Calculations on the (100) surface of Zn5S2Se3 [I-4m2] (6.0 Å film) with PBE yield an electron affinity of 3.8 eV.

Calculations on zinc-blende SnC (110) (5.3 Å film, hydrogen-capped) with PBEsol yield an ionization energy of 4.7 eV.

With r2SCAN, we obtain for ZrWC2 [No. 187] a density of states within about 0.2 eV of the Fermi level of 0.572 states/eV per atom and a mean Fermi velocity of 3.119 10⁵ m/s.

Calculations on the Ga_Ge defect (site 5 of 7) in Ge7C [No. 156] (3.57% Ga) with PBEsol yield a density of states within about 0.4 eV of the Fermi level of 0.149 states/eV per atom.

With r2SCAN, we obtain for Ge2SbGaTeSe4 [No. 156] (remark: doubtful: it includes the strain energy of another functional's geometry) an energy of formation of -0.2 eV/atom.

With PBE, we obtain for the neutral B_i defect in MoN [No. 194] (32-atom cell) a density of states within about 0.4 eV of the Fermi level of 0.450 states/eV per atom.

With HSE06, we obtain for the (11-20) surface of In2Ga3As4Sb [R3m] (8.4 Å film) an electron affinity of 3.6 eV.

With PBE, we obtain for RuPdGe2 (010) [No. 31] (5.8 Å film) a surface energy of 1.8 J/m2.

Calculations on Ti2GeSi3 [No. 5] with PET-OMat-S (machine-learned potential) yield a volume of 15 Å³/atom.

Calculations on the W_Ta defect in bcc Ta (1 in 32) with r2SCAN+rVV10 (remark: doubtful: it includes the strain energy of another functional's geometry) yield a substitution energy of -0.2 eV.

When LiNbO3 (R3c) is measured, the density is 4.64 g/cm³ (trigonal, X-ray density) and a = 5.152, c = 13.834 Å (powder XRD). With PBEsol, we obtain for ferroelectric LiNbO3 a density of 4.667 g/cm³, a mean distance to the nearest neighbour of 1.916 Å, a lattice constant a of 5.134 Å, a lattice constant c of 13.82 Å and a mean distance from Nb to its 6 nearest neighbours of 1.999 Å.

With PBE, we obtain for TiTaC2 (11-20) [No. 166] (9.4 Å film) a work function of 4.0 eV.

Calculations on ZrSiSe (100) [No. 129] (7.2 Å film) with PBE yield an ionization energy of 4.7 eV.

With PBEsol, we obtain for ZrTi3Si8 [No. 8] a density of states within about 0.4 eV of the Fermi level of 0.282 states/eV per atom.

In experiments on Al (Fm-3m), the mean surface energy is 1.14 J/m² (at 23-32% of melting temperature, possibly oxidized surface, void annealing). With PET-MAD-S 1.6 (machine-learned potential), we obtain for hcp Al (0001) (7.0 Å film) a surface energy of 0.9 J/m2.

With optB86b-vdW, we obtain for MnCo (110) [No. 221] (9.9 Å film) a net moment of 2.0 μB/atom.

Calculations on the N_O defect (site 2 of 2) in Mg2TiGeO6 [No. 146] (1 in 24) with PW91 yield a net spin moment of the cell of 1 μB and a largest spin moment on one atom of 0.675 μB.

In the lab, undoped LiInO2 (tetragonal, I41/amd) shows a band gap of 4.0 eV (powder, UV-vis diffuse reflectance). With HSE06@PBE, we obtain for the neutral V_O defect in tetragonal LiInO2 (under +1.2% of biaxial strain in the (001) plane, 32-atom cell) a calculated widest gap near the Fermi level of 1.426 eV and a calculated gap between filled and empty levels of 1.426 eV.

With HSE06@PBE, we obtain for Si (001) (14.9 Å film, hydrogen-capped) an electron affinity of 3.6 eV.

Calculations on the N_O defect in rosiaite-type CaSb2O6 (4.17% N) with PBE yield a net spin moment of the cell of 1 μB and a largest spin moment on one atom of 0.672 μB.

Calculations on Sc2Ta2GaAs (110) [No. 22] (4.5 Å film) with MACE-MPA-0 (machine-learned potential) yield a surface energy of 1.3 J/m2.

With PBEsol, we obtain for ZrVNi4 [No. 12] a volume of 13 Å³/atom.

Experimentally, bulk KSbS2 (C2/c) has a band gap of 1.67 eV (polycrystal, 300 K, database entry flagged as not calculated). Calculations on KSbS2 (001) [No. 15] (11.9 Å film) with r2SCAN+rVV10 yield a calculated smallest direct gap of 1.647 eV.

Calculations on TiNbSi4 (010) [No. 38] (3.5 Å film) with PBEsol yield a work function of 4.7 eV.